Calculated properties

MgSbAlTe4 [I-4, #82] by r²SCAN → mean atomic volume 35.5 Å³ per atom
CdO [P42/mmc] by SevenNet-0 (machine-learned potential) → mean atomic volume 16.6 Å³ per atom; vs lab value: CdO (Fm-3m): volume = 12.94 Å³/atom (diffraction)
LiCd2InTe4 [I-42m, #121] by PBEsol → mean atomic volume 33.3 Å³ per atom
BaSeCl [Immm, #71] by PET-MAD-S 1.6 (machine-learned potential) → mean atomic volume 34.0 Å³ per atom
KLaTi2O6 [Amm2] by MACE-MPA-0 (machine-learned potential) → mean atomic volume 12.3 Å³ per atom
TaPd [P4/nmm, #129], under uniaxial strain of -1% in the [100] direction by EAM (force field) → mean atomic volume 17.1 Å³ per atom
Hf3Ni3Ge2Si [P-62m] by BEEF-vdW → mean atomic volume 15.3 Å³ per atom
Ta2Mn3Al [Cmmm] by PBEsol → mean atomic volume 13.3 Å³ per atom